DFT results

[MACE-MPA-0 (machine-learned potential)] TiVSi4 in P2/c (remark: without LO-TO splitting): highest Γ-point phonon frequency = 412 1/cm
[HSE06@PBE] F6LiP in R-3, neutral vacant F site, biaxial ε_∥ = +3%, (0001) plane in the ordered lattice's basis, cell size 32 atoms: calculated widest gap in the density of states around E_F = 4.282 eV, calculated energy gap between occupied and unoccupied states = 3.385 eV, net spin magnetisation per cell = 1 Bohr magnetons, max. atomic spin moment m_s = 0.298 Bohr magnetons
[PBEsol] BrIn2P in Pmn21: mean atomic volume = 27 Å³ per atom
[r2SCAN] Hg2Na(10-10) surface in P6/mmm, 13.5 Å thick: work function Φ = 3.8 eV
[r2SCAN] Si4Sn3Ge in P-43m: Hill-averaged shear modulus G_H = 45.81 GPa, polycrystalline Young's modulus (Hill) = 112.0 GPa, largest normal-mode wavenumber at the simulation cell's Brillouin-zone center = 366.4 1/cm, E_mix (ref. SiGe and SiSn, both F-43m) = 27.43 meV atom⁻¹, Hill-averaged Poisson ratio = 0.223, Vickers hardness (empirical model) = 6.917 GPa
[PBE+D3(BJ)] AsSSbTe2, atomically thin sheet, at an in-plane biaxial strain of +1.5% (remark: doubtful): EA = 5.3 eV
[PBEsol] Ti2SiGe in C2/m, (100) surface, 8.7 Å film: electronic density of states near the Fermi level (within about 0.2 eV) = 0.758 states/eV per atom
[SevenNet-0 (machine-learned potential)] O5Ta2(010) surface in Pmmn, 19.5 Å thick: surface energy σ = 0.6 J m⁻²
[MACE-MPA-0+D3(BJ) (machine-learned potential)] Bi2KLiO6 in R32 (remark: doubtful: the cell and its end members may not have kept one structure): E_mix (ref. LiBiO3 and KBiO3, both R-3c) = 58.71 meV atom⁻¹
[r2SCAN] Si3Sn(100) surface in Pmn21, hydrogen-terminated film, 8.1 Å thick: calculated bandgap = 1.4 eV
[PBE+D3(BJ)] InTe in P-6m2, atomically thin sheet, 2L: mean nearest-neighbour distance = 2.824 angstrom, thickness t measured between outermost atomic centres = 14.30 angstrom, avg. interlayer spacing = 8.707 angstrom
[PBE] Pt3SSe5, atomically thin sheet (remark: doubtful): EA = 4.1 eV
[PBEsol] AlInN2 in R-3m: lattice constant a = 3.075 angstrom, cell parameter along the c axis = 15.27 angstrom
[PBE] GaIn3N4 in P3m1, Mg-on-Ga substitution, 1 out of 4: substitution energy E_sub = 0.4 eV
[PBE] AsClTa in R3m, atomically thin sheet, 3L: electronic density of states near the Fermi level (within about 0.2 eV) = 0.514 states/eV per atom
[MACE-MPA-0 (machine-learned potential)] C5N3Nb4Ta3V in Cm: enthalpy of formation = -0.5 eV/atom
[PBE] rutile O2Ti(110) surface, 12.9 Å thick: calculated smallest valence-to-conduction band gap at the same k-point = 2.127 eV; vs measured: bulk O2Ti (rutile, P42/mnm): smallest direct gap 3.2 eV
[PBEsol] AlSiTi in Fdd2: electronic density of states near the Fermi level (within about 0.4 eV) = 0.773 states/eV per atom
[PBEsol] LaRu3SbSi(11-20) surface in P-6m2, 5.7 Å thick: mean nearest-neighbour distance = 2.553 angstrom, extent of the slab's atomic coordinates along the surface normal = 4.592 angstrom, shortest interatomic distance = 2.369 angstrom
[PBE] AuGe2Zn(100) surface in Pmn21, 6.0 Å thick: surface energy σ = 0.3 J m⁻²
[RPBE+U] half-Heusler FeNbSb, neutral Nb-on-Sb antisite, 24-atom supercell: calculated widest gap in the density of states around E_F = 0.341 eV, calculated energy gap between occupied and unoccupied states = 0.341 eV; vs measured: undoped FeNbSb (F-43m): band gap 0.41 eV (room-temperature FTIR reflectance)
[r2SCAN] NbS4Se2Sn2 in P3m1, neutral Sn interstitial, 36-site supercell, all Δμ = 0 relative to the elemental phases (remark: doubtful: it includes the strain energy of another functional's geometry): formation energy = 2.0 eV
[PBEsol] monoclinic O2Zr(001) surface in P21/c, 10.6 Å thick: ionization potential (IP) = 7.2 eV
[LDA] Bi2InSbTe6 in Cm: mean atomic volume = 32 Å³ per atom